DFT results

ordered Sn0.125Ge0.625Si0.25 (Pmm2)
functional: PET-OMat-S (machine-learned potential)
cell volume per atom: 24.3 Å3/atom

Al3RhWTi (Amm2)
functional: GAM
cell volume per atom: 14.8 Å3/atom

Ga6NP5 (Pmm2)
functional: GFN1-xTB (tight binding)
cell volume per atom: 20.9 Å3/atom

CdZn2Mg3Cl6 (C2/m)
functional: DFT (PBEsol)
remark: doubtful: it relaxed to a cell whose proportions differ from the given one's by over 8%
cell volume per atom: 25.8 Å3/atom

ordered SrTe0.25Se0.75 (R-3m)
functional: SevenNet-l3i5 (machine-learned potential)
cell volume per atom: 32.9 Å3/atom

ZnPt3Nb2 (P4/mmm)
functional: SevenNet-0 (machine-learned potential)
cell volume per atom: 16.1 Å3/atom

inverse Heusler CoFe2Si (F-43m)
functional: PET-OMat-S (machine-learned potential)
cell volume per atom: 11.0 Å3/atom

VNi2 (Cmcm)
functional: MACE-MPA-0 (machine-learned potential)
cell volume per atom: 11.6 Å3/atom
experiment: VNi2 (Immm): volume 11.57 Å³/atom (diffraction)

AlRuMo2 (Immm)
functional: WC
cell volume per atom: 14.4 Å3/atom

Rh2Cr (Immm)
functional: r²SCAN+rVV10
remark: not the ground state; doubtful: a missing or small moment may come from starting with too little spin, or none
cell volume per atom: 12.9 Å3/atom

BaMg3La2 (P4/mmm)
functional: HSE06 hybrid DFT
cell volume per atom: 34.7 Å3/atom

cubic GaN, 6 GPa
functional: GFN1-xTB (tight binding)
cell volume per atom: 12.2 Å3/atom
experiment: GaN (P63mc) at ambient pressure: volume 11.52 Å³/atom (diffraction)

zincblende BeSe
functional: DFT (PBEsol)
cell volume per atom: 17.0 Å3/atom

In2Al2N3As (Cmm2)
functional: PBEsol+D3
cell volume per atom: 15.2 Å3/atom

Ni2Nb (I4/mmm)
functional: DFT (PBEsol)
cell volume per atom: 12.8 Å3/atom

ZnMoO4 (I41/a), at 4 GPa
functional: DFT (PBEsol)
cell volume per atom: 10.5 Å3/atom
experiment: ZnMoO4 (P-1) at ambient pressure: volume 14.27 Å³/atom (diffraction)